DFT (r2SCAN) gives PbNbS2 (lead niobium sulfide) in P-6m2 a volume of 22.1 Å³ per atom. r2SCAN+rVV10 predicts that KBaScH6 in P-6 has a volume of 13.3 Å³ per atom. DFT (r2SCAN) gives SrCd2Bi2 in P-3m1 a volume of 32.7 Å³ per atom. DFT (r2SCAN) predicts that the Ta-Al compound TaAl in P4/mmm has a volume of 16.6 Å³ per atom. DFT (r2SCAN) gives Rb2LiAlF6 (rubidium lithium aluminum fluoride) in Pmm2 a volume of 13.7 Å³ per atom. DFT (r2SCAN) gives SrMgGe2O6 in C2/c a volume of 12.5 Å³ per atom. r2SCAN+rVV10 predicts that ZnGaON in P3m1 has a volume of 11.5 Å³ per atom. DFT (r2SCAN) predicts that Tl4HgI4Br2 in P4/mnc has a volume of 36.9 Å³ per atom. r2SCAN+rVV10 gives TlCrSe2 (thallium chromium selenide) in P-3m1 a volume of 23.3 Å³ per atom. DFT (r2SCAN) gives Bi2CdSe3Br2 in C2/m a volume of 32.2 Å³ per atom. DFT (LDA) predicts that LiSrSb (lithium strontium antimonide) in P-6m2 has a volume of 26.7 Å³ per atom. In the lab, LiSrSb (Pnma) shows a volume of 27.29 Å³/atom (diffraction). DFT (r2SCAN) gives phase III KNO3 a volume of 15.1 Å³ per atom. In experiments on it, the volume is 15.53 Å³/atom (298 K, diffraction). DFT (r2SCAN) gives La2Ni2Te (lanthanum nickel telluride) in P-6m2 a volume of 25.3 Å³ per atom. DFT (r2SCAN) predicts that Li2Ca2MgTl5 in P4/mbm has a volume of 24.5 Å³ per atom. DFT (r2SCAN) gives BaO (barium oxide) in P4/nmm a volume of 20.5 Å³ per atom. HSE06+D3 gives Rb6OSe2 in P-3m1 a volume of 30.4 Å³ per atom. DFT (r2SCAN) predicts that the Y-Ir compound Y3Ir2 in R-3 has a volume of 23.4 Å³ per atom. hybrid DFT (HSE06) predicts that CaZn2P2 (calcium zinc phosphide) in P-3m1 has a volume of 19.3 Å³ per atom. In the lab, it shows a volume of 19.31 Å³/atom (diffraction). DFT (r2SCAN) gives Ti2O3S in C2/m a volume of 14.5 Å³ per atom. DFT (r2SCAN) gives wurtzite LiF in P63mc a volume of 9.8 Å³ per atom. When LiF (Fm-3m) is measured, the volume is 8.17 Å³/atom (diffraction). DFT (r2SCAN) gives the Ba-Ag-Ga compound Ba2AgGa in Amm2 a volume of 35.7 Å³ per atom. r2SCAN+rVV10 gives AgGe2P3 in Cc a volume of 20.7 Å³ per atom. DFT (r2SCAN) gives SrBiO2Br in Cmcm a volume of 21.3 Å³ per atom. Experimentally, SrBiO2Br (Cmcm) has a volume of 20.88 Å³/atom (diffraction). r2SCAN+rVV10 gives K2MgCdP2 (potassium magnesium cadmium phosphide) in Ibam a volume of 24.9 Å³ per atom.